DFT results

Calculations on a (110)-oriented surface of Al₂NiRh in P4/mmm (thickness t = 4.1 Å) with PBEsol yield a work function Φ of 4.84 eV.
Calculations on a (100)-oriented surface of Cu₂NbTi in P2/m (thickness t = 4.8 Å) with r2SCAN yield a work function Φ of 4.04 eV.
Calculations on a (112̄0)-oriented surface of Mo₃CrC₂N₂ in P3̄m1 (thickness t = 7.1 Å) with PBEsol (remark: doubtful) yield a work function Φ of 4.18 eV.
Calculations on a (100)-oriented surface of ordered TiGe₀.₅Si₁.₅ in C2 (thickness t = 6.3 Å) with PBEsol yield a work function Φ of 4.28 eV.
Calculations on a (110)-oriented surface of AgLi₃ in Fm3̄m (thickness t = 9.1 Å) with PBE+D4 yield a work function Φ of 3.24 eV.
Calculations on the (100) surface of In2Ga3N2As3 in Imm2 (3.9 Å film) with LDA yield a work function Φ of 4.68 eV.
With PBE, we obtain for a (112̄0)-oriented surface of TlYbSSe in R3m (thickness t = 6.3 Å) a work function Φ of 4.65 eV.
Calculations on a (010)-oriented surface of TaTiSi₄ in P2₁/m (thickness t = 7.2 Å) with PBE yield a work function Φ of 4.33 eV.
Calculations on a (001)-oriented surface of rocksalt HfN (thickness t = 6.8 Å) with PBE yield a work function Φ of 2.29 eV. As measured, HfN (Fm-3m) has a work function of 3.7 eV.
With LDA, we obtain for a (110)-oriented surface of B1 YN (thickness t = 8.6 Å) a work function Φ of 3.02 eV.
Calculations on a (001)-oriented surface of bcc In (thickness t = 5.6 Å) with r2SCAN+D4 yield a work function Φ of 4.25 eV. Experiment gives In (I4/mmm) a work function of 4.12 eV.
With LDA, we obtain for a (112̄0)-oriented surface of Ti₂CO in R3̄m (thickness t = 7.5 Å) a work function Φ of 3.42 eV.
With LDA, we obtain for a (112̄0)-oriented surface of Si₂CGe in R3m (thickness t = 8.3 Å) a work function Φ of 4.62 eV.
Calculations on an atomically thin sheet of GaTlTeS in R3m (4 ML) with PBE+D3(BJ) yield a work function Φ of 4.56 eV.
Calculations on a (110)-oriented surface of CuNiSe₂S₂ in P2/m (thickness t = 11.6 Å) with PBE yield a work function Φ of 4.98 eV.
With rev-vdW-DF2, we obtain for an atomically thin sheet of GeSb₂S₂Te₂ in R3m (2 ML) (remark: doubtful) a work function Φ of 5.11 eV.
Calculations on the (100) surface of NiSi in Pmmn (7.4 Å film) with PBE yield a work function Φ of 4.86 eV. In experiments on NiSi (Pnma), the work function is 4.82 eV.
Calculations on a (101̄0)-oriented surface of C14 Al₂Hf in P6₃/mmc (thickness t = 9.0 Å) with PBEsol yield a work function Φ of 3.96 eV.
With PBEsol, we obtain for a slab cut parallel to the (112̄0) plane of NbB₂ (about 9 Å thick, with tantalum in place of the outermost niobium) a work function Φ of 4.86 eV.
Calculations on a (110)-oriented surface of zincblende FeN (thickness t = 7.5 Å) with WC yield a work function Φ of 5.02 eV.
Calculations on a (112̄0)-oriented surface of RuWAl in P3m1 (thickness t = 5.7 Å) with PBE yield a work function Φ of 4.27 eV.
With r2SCAN, we obtain for a Sb dopant on a Se site (SbSe) in a sheet of ordered AlSe₀.₅S₀.₅ (sublattice concentration 1/9) a work function Φ of 5.49 eV.
Calculations on a (101̄0)-oriented surface of Al₂Zn in P3̄m1 (thickness t = 14.5 Å) with PBE+D3 yield a work function Φ of 4.20 eV.
With r2SCAN, we obtain for a (010)-oriented surface of Al₂Ti in Cmmm (thickness t = 12.1 Å) a work function Φ of 4.32 eV.
Calculations on a (111)-oriented surface of L12 Co₃Ta in Pm3̄m (thickness t = 4.1 Å) with MS2 yield a work function Φ of 4.94 eV.
With PBE, we obtain for the (110) surface of B2 CoAl in Pm-3m (10.0 Å film) a work function Φ of 5.02 eV.
Calculations on a (100)-oriented surface of Zr₆CN₅ in C2/m (thickness t = 14.7 Å) with optB86b-vdW yield a work function Φ of 2.98 eV.
With PBE, we obtain for a (110)-oriented surface of B2 AlIr (thickness t = 10.6 Å) a work function Φ of 4.99 eV.
With r2SCAN, we obtain for an atomically thin sheet of 2H-TaS₂ in P6₃/mmc (1L) a work function Φ of 6.04 eV. Measurements on TaS2 (P63/mmc) find a work function of 5.6 eV.
Calculations on the (11-20) surface of SnC in P3m1 (7.1 Å film) with PBEsol yield a work function Φ of 4.28 eV.
Calculations on the (110) surface of VCoSi in F-43m (9.6 Å film) with PBE yield a work function Φ of 4.42 eV.
With PBE, we obtain for the (010) surface of RuTiO4 in Cmmm (13.3 Å film) a work function Φ of 5.86 eV.